First-principles data

Compound  Symmetry  System  measured  Method  Remark  Ionisation energy [eV]
double perovskite NaLa₂OsO₆  -  (010) face, O-terminated, with O beneath, from the bulk band edges  -  DFT-r2SCAN  -  4.7
CdZn3Se4  Amm2  (001) surface, ending in half a plane of CdZn over 2 Se, from the bulk band edges  -  DFT-HSE06  -  5.8
BiAuOTe  P4/nmm  (102) surface, ending in AuO over Te, from the bulk band edges  -  DFT-HSE06  -  4.7
thallium fluoride (TlF)  Pbcm, no. 57  (201) face, Tl-terminated, with F, Tl and F beneath, from the bulk band edges  -  DFT-HSE06  -  6.1
sulvanite-type Cu₃TaS₄  -  (100) face, terminated by a half layer of Cu, with 2 S beneath, from the bulk band edges  -  DFT-r2SCAN  -  4.7
Ca₅GeSe₆  C2/m, no. 12  (111) face, Ca₂Se₂-terminated, with CaGeSe₂ beneath, from the bulk band edges  -  r2SCAN+rVV10  -  4.8
ordered CuGa₀.₅Al₀.₅SeS  C2, no. 5  (110) face, Cu-terminated, with S, Cu, Se and Al beneath, from the bulk band edges  -  DFT-r2SCAN  -  5.2
perovskite SrSnO₃  Pnma, no. 62  (001) face, terminated by 2 O, with O beneath, from the bulk band edges  SrSnO3 (Pnma): ionisation energy 8.024 eV (film, 11 nm, in situ UPS)  DFT-HSE06  -  7.4
Ga2SbAs  I-42d  (101) surface, ending in half a plane of Ga over Sb, from the bulk band edges  -  r2SCAN+rVV10  -  4.8
strontium gallium tantalum oxide (Sr₂GaTaO₆)  I4/m, no. 87  (001) face, GaTaO₄-terminated, with Sr₂O₂ beneath, from the bulk band edges  -  DFT-HSE06  -  7.1
Ca₂Ge₇O₁₆  P4̄b2, no. 117  (201) face, O-terminated, with GeO, O, O and GeO beneath, from the bulk band edges  -  DFT-r2SCAN  -  7.5
Y4GeO8  Pnma  (010) surface, ending in O over O, Y and Y2GeO4, from the bulk band edges  -  DFT-r2SCAN  -  5.8
sodium erbium chloride (NaErCl₄)  P2/c, no. 13  (100) face, terminated by a half layer of Na, with Cl beneath, from the bulk band edges  -  DFT-HSE06  4f levels left out  7.6
Ba₃ZnON₂  P4/mmm, no. 123  (001) face, BaO-terminated, with Ba beneath, from the bulk band edges  -  DFT-r2SCAN  The ionisation energy lies outside the usual range, so it may be wrong  2.0
CaP7  P21/c  (001) surface, ending in CaP over 2 P, from the bulk band edges  -  DFT-HSE06  -  5.0
CuScOSe  P4/nmm, no. 129  (102) face, CuO-terminated, with Se beneath, from the bulk band edges  -  DFT-r2SCAN  -  4.8
ordered W₀.₈₇₅Mo₀.₁₂₅Se₂  P6̄m2, no. 187  (0001) face, terminated by 4 Se, with W₃Mo beneath, from the bulk band edges  -  r2SCAN+rVV10  -  5.1
barium titanium oxide (Ba₄Ti₃O₁₀)  Fmm2, no. 42  (120) face, terminated by a half layer of O, with BaO, Ti, a half layer of O, BaO, 2 O, Ti, a half layer of O and BaO beneath, from the bulk band edges  -  DFT-HSE06  -  6.0
intermetallic K₄ZnBi₂  C222₁, no. 20  (010) face, terminated by a half layer of K, with K₂Zn beneath, from the bulk band edges  -  DFT-HSE06  -  2.6
ZnB₂O₄  C2/c, no. 15  (110) face, O-terminated, with B beneath, from the bulk band edges  -  DFT-r2SCAN  -  7.8
α-FeP₄  -  (001) face, P-terminated, with 2 P and P beneath, from the bulk band edges  -  DFT-r2SCAN  -  5.4
tantalum oxide (TaO₂)  P2₁/c, no. 14  (100) face, O-terminated, with Ta beneath, from the bulk band edges  -  DFT-r2SCAN  -  4.4
Al₇BN₈  Cm, no. 8  (021) face, N-terminated, with Al₄N₃ beneath, from the bulk band edges  -  DFT-r2SCAN  -  5.2
Rb2S3  Cmc21  (010) surface, ending in Rb over Rb and 2 S, from the bulk band edges  -  r2SCAN+rVV10  -  3.0
scandium chromium fluoride (Sc₂CrF₈)  C2/m, no. 12  (221) face, terminated by F (out of CrF₂), with 2 F, Sc (out of ScF) and ScF beneath, from the bulk band edges  -  DFT-HSE06  -  6.4
CuPt-ordered InAs₀.₅P₀.₅  -  (011̄8) face, In₂AsP-terminated, with In₂AsP beneath, from the bulk band edges  -  DFT-HSE06  -  5.3
Sr₂CuFeO₃S  P4/nmm, no. 129  (001) face, O-terminated, with Sr beneath, from the bulk band edges  -  DFT-HSE06  -  3.4
bismuth magnesium oxide (BiMgO₃)  P2₁/c, no. 14  (001) face, O-terminated, with O and 2 Bi beneath, from the bulk band edges  -  DFT-r2SCAN  -  4.9
InSeF  C2/m  (100) surface, ending in Se over F, from the bulk band edges  -  DFT-HSE06  -  6.5
lead indium sulfide (PbIn₂S₄)  Pnma, no. 62  (100) face, S-terminated, with In beneath, from the bulk band edges  -  DFT-r2SCAN  -  6.7
PdH2S4O14  P21/c  (001) surface, ending in O over O and O, from the bulk band edges  -  r2SCAN+rVV10  -  7.5
zinc beryllium selenide (ZnBeSe₂)  Pna2₁, no. 33  (110) face, Zn-terminated, with Se beneath, from the bulk band edges  -  DFT-r2SCAN  -  6.0